* rhombohedral Mg (magnesium) [R$\bar{3}$m, #166], neutral V$_{Mg}$ (site 1 of 2), calculated in a cell of 27 atoms: PBE average outward movement of the atoms coordinating the defect site -0.025 Å, largest atomic shift in the host crystal 0.032 Å
* tetragonal RuCoAl$_2$ [I4/mmm, #139], Pt$_{Ru}$, Pt doping level: 25%: PBEsol a-axis length 4.123 Å, lattice constant c 11.66 Å, average bond length at the dopant site (8 nearest neighbors) 2.573 Å, atomic volume change ΔΩ/Ω$_0$ 0.797 %
* graphite (C) [P63/mmc]: r²SCAN+rVV10 a-axis length 2.455 Å, lattice constant c 6.697 Å, ρ$_{calc}$ 2.282 g/cm3, average nearest-neighbor distance ⟨d$_{NN}$⟩ 1.418 Å, mean interlayer distance 3.348 Å [expt.: a = 2.462, c = 6.707 Å (hexagonal graphite, 300 K, quoted earlier experiment), density = 2.2 g/cm³ (graphite, single crystal)]
* anhydrite (calcium sulfate), (001) surface, d$_{slab}$ = 10.5 Å: r2SCAN valence band maximum below the vacuum level 7.4 eV
* Ga3Al2Sb5 [R3m], (11-20) surface, 4.3 Å film: PET-OMat-S+D3(BJ) (machine-learned potential) γ$_{surf}$ 0.6 J/m^2
* orthorhombic HfTiZr$_2$O$_8$ [Fmm2, #42], F$_{O}$ (4-fold site), sublattice concentration 1/16: r²SCAN+D3(BJ)-ATM (remark: doubtful: differences from other cells or methods may come from unequal k-meshes, smearings or other settings) largest single-site spin moment (m$_{max}$) 0.652 μ_B
* orthorhombic TiTaSi$_4$ [Amm2, #38]: r2SCAN DOS near E$_F$ (about ±0.4 eV) 0.377 states/eV per atom
* monoclinic Mn$_2$BiSbSe$_4$I$_2$ [Cm, #8]: PBEsol hole effective mass (harmonic mean over directions) 0.985 m0, largest single-site spin moment (m$_{max}$) 4.252 μ_B, energy of mixing ΔE$_{mix}$ (reference states: MnSbSe$_2$I and MnBiSe$_2$I, both in space group C2/m) 0.361 meV per atom
* monoclinic ZrTiSi$_2$ [P2$_1$/m, #11]: PET-MAD-S 1.6 (machine-learned potential) min. optical phonon freq. at Γ (imag. as negative) 155.2 1/cm
* RbAsF6 [R-3], (11-20) surface, 7.8 Å film: HSE03 valence band maximum below the vacuum level 11.1 eV
* CoNiB [Ima2], Fe substituting for Ni, 1 in 8: r2SCAN DOS near E$_F$ (about ±0.4 eV) 0.656 states/eV per atom, spin polarization P close to the Fermi level -54.90 %, total spin magnetic moment of the cell 15.16 μ_B, largest single-site spin moment (m$_{max}$) 2.708 μ_B
* NbZrTi2Si4 [Pm], Ge substituting for Si (site 1 of 4), 12.5% Ge: LDA DOS near E$_F$ (about ±0.4 eV) 0.445 states/eV per atom
* (11$\bar{2}$0)-oriented trigonal InGaAlAs$_3$ surface [P3m1, #156], d$_{slab}$ = 8.2 Å: PBE (remark: doubtful: it includes the strain energy of another functional's geometry) γ$_{surf}$ 0.5 J/m^2
* hexagonal Na3Bi [P63/mmc], (0001) surface, 9.6 Å film: r2SCAN average nearest-neighbor distance ⟨d$_{NN}$⟩ 3.137 Å, film thickness measured between the outermost atomic centers 7.711 Å, shortest nearest-neighbor distance 3.133 Å
* BN, O substituting for N in a sheet, 1 in 16: r2SCAN a-axis length 2.501 Å, distance between the outermost atomic planes 0.000 Å, average bond length at the dopant site (3 nearest neighbors) 1.495 Å, relative change in area per atom 0.106 %
* triclinic Re$_3$Te$_2$Se$_2$Br [P$\bar{1}$, #2]: PBE+D3(BJ) hole effective mass (harmonic mean over directions) 0.467 m0
* rhombohedral ScAlO$_3$ (scandium aluminate) [R3c, #161], (11$\bar{2}$0) surface, d$_{slab}$ = 5.1 Å: PBEsol average nearest-neighbor distance ⟨d$_{NN}$⟩ 1.877 Å, film thickness measured between the outermost atomic centers 4.151 Å, shortest nearest-neighbor distance 1.784 Å
* W2Re, (001) film, about 13 Å thick ({110} on the underlying cubic axes): WC calculated bandgap energy 0.0 eV
* (111)-oriented fluorite-type cobalt disilicide surface [Fm$\bar{3}$m, #225], d$_{slab}$ = 15.3 Å: PBE DOS near E$_F$ (about ±0.2 eV) 0.450 states/eV per atom
* WVS2Te2 [P-6m2]: r²SCAN+rVV10 DOS near E$_F$ (about ±0.4 eV) 0.326 states/eV per atom, spin polarization P close to the Fermi level -47.36 %, largest single-site spin moment (m$_{max}$) 0.861 μ_B
* InP (indium phosphide), film, in (110) orientation,, thickness ≈ 8 Å, As substituted for the outermost P: LDA CBM depth below vacuum 4.1 eV
* trigonal CoAl$_2$ [P$\bar{3}$m1, #164]: MACE-MPA-0 (machine-learned potential) formation energy -0.1 eV/atom
* ZrGa2-type TiAl$_2$: SevenNet-l3i5 (machine-learned potential) V/N 16 Å³/atom [expt.: volume = 16.09 Å³/atom (diffraction)]
* hexagonal GaSe (gallium selenide) [P$\bar{6}$m2, #187], isolated sheet, 3L: MS2 valence band maximum below the vacuum level 5.5 eV [expt.: GaSe (P-6m2): ionisation energy = 5.4 eV (ultraviolet photoemission in ultrahigh vacuum)]
* (100)-oriented tetragonal HfTiN$_2$ surface [P4/nmm, #129], d$_{slab}$ = 7.8 Å: PET-OMAD-S (machine-learned potential) γ$_{surf}$ 2.8 J/m^2
* rhombohedral Y$_4$Hf$_3$SnO$_{14}$ [R$\bar{3}$m, #166]: PBEsol V/N 13 Å³/atom
* ScZnAlO4 [R3m], Sn substituting for Al, 1 in 4: SevenNet-0 (machine-learned potential) substitution energy E$_{sub}$ 5.2 eV
* In3Ga3Se4Te2 [Cm]: PET-MAD-S 1.6+D3(BJ) (machine-learned potential) Voigt–Reuss–Hill shear modulus 16.28 GPa, E$_{VRH}$ 40.92 GPa, Poisson's ratio (Voigt–Reuss–Hill average) 0.257
* lithium-intercalated graphite (LiC$_6$): r²SCAN+D3(BJ) DOS near E$_F$ (about ±0.4 eV) 0.149 states/eV per atom
* CuCl, (110) film, about 9 Å thick, with I for the outermost Cl: WC valence band maximum below the vacuum level 4.5 eV
* (11$\bar{2}$0)-oriented trigonal MgAl$_2$ surface [P$\bar{3}$m1, #164], d$_{slab}$ = 5.9 Å: MEAM (force field) γ$_{surf}$ 0.8 J/m^2
* (11$\bar{2}$0)-oriented hexagonal BiPd surface [P6$_3$/mmc, #194], d$_{slab}$ = 4.3 Å: PBEsol electron work function 3.8 eV